Computed values

PBEsol run on Zn2SSe (P3m1), +1% uniaxial strain along [0001] finished: calculated smallest direct gap = 1.276 eV
HSE06 run on As2SeS2, sheet finished: calculated smallest direct gap = 3.176 eV
PBE0@PBE run on InGaO3 (Cm, #8) finished: calculated smallest direct gap = 3.836 eV [measured: InGaO3 (β-Ga2O3 type, C2/m): band gap = 3.3 eV (approximate)]
GW (G₀W₀@PBE) run on CsCl-type cesium bromide, on the lattice of CsAu finished: calculated smallest direct gap = 6.606 eV [measured: unstrained CsBr (CsCl type, Pm-3m): band gap = 7.3 eV (mostly low-temperature values)]
PBE run on W3MoO12 (P4, #75), +2% biaxial strain in the (001) plane (remark: doubtful: the gap is so narrow that the bands may be crossed or inverted) finished: calculated smallest direct gap = 0.117 eV
PBEsol run on Y2MgSnO6 (P4/mmm, #123), on the lattice of La2MgSnO6 finished: calculated smallest direct gap = 2.675 eV
LDA (VWN) run on bismuth oxyselenide (I4/mmm, #139), -1.5% uniaxial strain along [001] finished: calculated smallest direct gap = 1.206 eV
HSE06@PBE run on BSbO4 (P3121, #152) finished: calculated smallest direct gap = 4.439 eV
HSE06 run on Pb2HfSnO6 (I4mm) finished: calculated smallest direct gap = 3.829 eV
PBE+D3(BJ) run on 3C-silicon carbide (F-43m, #216) finished: calculated smallest direct gap = 4.740 eV [measured: smallest direct gap = 6.0 eV (3C, 298 K)]
PBEsol run on GeSi3O8 (Cmmm, #65), +0.8% biaxial strain in the (001) plane finished: calculated smallest direct gap = 3.756 eV
HSEsol run on bismuth antimonate (Pnna, #52), at 5 GPa finished: calculated smallest direct gap = 4.366 eV
PBE run on HfZr2TiO8 (Cmm2, #35), -3% biaxial strain in the (001) plane finished: calculated smallest direct gap = 2.753 eV
HSE06+D3(BJ) run on rhombohedral lanthanum aluminate (R-3c, #167), +1.6% biaxial strain in the (0001) plane finished: calculated smallest direct gap = 5.620 eV [measured: unstrained LaAlO3 (perovskite, R-3c): band gap = 5.6 eV]
LDA run on sphene (calcium titanium silicate) (C2/c, #15), +3% biaxial strain in the (100) plane finished: calculated smallest direct gap = 3.005 eV
HSE06@PBE run on MgZnF4 (Cmmm, #65), -1.5% biaxial strain in the (001) plane finished: calculated smallest direct gap = 7.856 eV
HSE06+D3(BJ)-ATM run on Y2Al5GaN8 (P4/mmm, #123) finished: calculated smallest direct gap = 3.105 eV
PBE0@PBE run on wurtzite cadmium sulfide finished: calculated smallest direct gap = 2.848 eV [measured: band gap = 2.42 eV (hexagonal)]
PBEsol run on Cs3Bi7Se12 (Cm, #8) finished: calculated smallest direct gap = 0.550 eV
r2SCAN+D4 run on BiSbSTe2 (R3m), +2% biaxial strain in the (0001) plane, other dimensions held finished: calculated smallest direct gap = 1.051 eV
r2SCAN run on Pb2TiSnO6 (I4mm) finished: calculated smallest direct gap = 3.095 eV
GLLB-SC run on ZrSn2S6 (C2/m), -0.75% biaxial strain in the (001) plane finished: calculated smallest direct gap = 2.193 eV
revTPSS run on HgB2ZrO6 (R-3, #148) finished: calculated smallest direct gap = 3.072 eV
GFN1-xTB (tight binding) run on MoWSSe3 (P3m1, #156), -1.5% uniaxial strain along [0001] (remark: doubtful: it relaxed to a cell whose proportions differ from the given one's by over 8%) finished: calculated smallest direct gap = 0.967 eV
LDA run on MgAg2SiO4 (I-4) finished: calculated smallest direct gap = 0.936 eV
SCAN run on MgZnO2 (R-3m, #166) finished: calculated smallest direct gap = 3.346 eV [measured: MgZnO2 (alloy, P63mc): band gap = 4.5 eV (film)]
GW (G₀W₀@PBE) run on 3C-aluminum nitride finished: calculated smallest direct gap = 5.597 eV [measured: AlN (F-43m): smallest direct gap = 5.93 eV (film, spectroscopic ellipsometry)]
PBEsol0 run on ScGe2SbTe5 (P3m1), +1% biaxial strain in the (0001) plane finished: calculated smallest direct gap = 1.262 eV
PW91 run on TiSnS4, 2D sheet (remark: doubtful: the gap is so narrow that the bands may be crossed or inverted) finished: calculated smallest direct gap = 0.694 eV
HSE06@PBE run on HZO (P-4m2, #115), +3% biaxial strain in the (001) plane finished: calculated smallest direct gap = 5.781 eV
PW91 run on BaB2C6 (Amm2, #38) finished: calculated smallest direct gap = 0.656 eV
HSE06@PBE run on CaAl2ZrO6 (P4/mmm, #123), on the lattice of PbAl2ZrO6 finished: calculated smallest direct gap = 4.393 eV